First-principles data

Crystal & Symmetry & System & experiment & Method & Remark & Result \\
\hline
TiSn2SSe5 & P3m1 & +1.5% uniaxial deformation along [11-20] & - & r²SCAN+D3(BJ) & - & energy relative to the unstrained cell 1.738 meV/atom; uniaxial stress, positive in tension 1.570 GPa \\
cubic lanthanum aluminium oxide & - & -0.8% uniaxial deformation along [111] & unstrained LaAlO3 (Pm-3m): volume 11.08 Å³/atom (diffraction) & r2SCAN & - & volume 10.8 Å³ per atom \\
CoBi2GeO6 & R3 & -1.5% biaxial strain parallel to (0001) & - & LDA & - & lattice constant a 5.410 Å; lattice constant c 13.47 Å; density 9.415 g/cm³; mean distance to the nearest neighbour 1.990 Å; shortest distance from Ge to its first shell of neighbours 1.864 Å; longest distance from Ge to its first shell of neighbours 1.936 Å \\
Sn2Ge2Se5S3 & - & two-dimensional (2D) nanosheet & - & LDA & doubtful & electron affinity 5.91 eV \\
WPdGe & P-62m & - & - & MACE-MPA-0 (machine-learned potential) & without LO-TO splitting & highest zone-center phonon frequency 262 cm⁻¹ \\
NaCsClI & P4/mmm & - & - & LDA+U & - & volume 40.2 Å³ per atom \\
SiO2 (silicon(IV) oxide) & P6_422 & -1.2% biaxial strain parallel to (11-20) & - & PBEsol & - & strain normal to the (11-20) plane 1.254 % \\
α-anhydrous magnesium sulfate & - & +2.4% uniaxial deformation along [010] & - & PET-OMat-S (machine-learned potential) & - & energy relative to the unstrained cell 2.384 meV/atom; uniaxial stress, positive in tension 2.756 GPa \\
LaY2LuO6 & Cm & -0.75% biaxial strain parallel to (100) & - & MACE-MPA-0 (machine-learned potential) & - & volume 14.5 Å³ per atom \\
rutile tungsten(IV) oxide & - & -3% biaxial strain parallel to (110) & - & PBEsol & - & strain normal to the (110) plane 0.755 % \\
Na2O (sodium monoxide) & Pn-3m & - & - & RPBE & without LO-TO splitting & highest zone-center phonon frequency 395 cm⁻¹ \\
ordered In0.5Ga0.5Bi & P4/mmm & +4.5% biaxial strain parallel to (001) & - & MS2 & - & density of states within about 0.2 eV of the Fermi level 0.538 states/eV per atom \\
Co3Pt4Sn4 & P3m1 & - & - & SevenNet-0 (machine-learned potential) & - & formation energy -0.20 eV per atom \\
Sr3HfTiO7 & I4mm & -2.4% biaxial strain parallel to (001) & - & r2SCAN & - & strain normal to the (001) plane 1.495 % \\
Pb3C2Ge & P3m1 & - & - & LDA & - & density of states within about 0.4 eV of the Fermi level 0.213 states/eV per atom \\
1T-TiTe2 & P-3m1 & -2.4% biaxial strain in the (0001) plane, other dimensions held & - & rev-vdW-DF2 & - & lowest optical phonon at the zone centre (negative if imaginary) 101.4 cm⁻¹ \\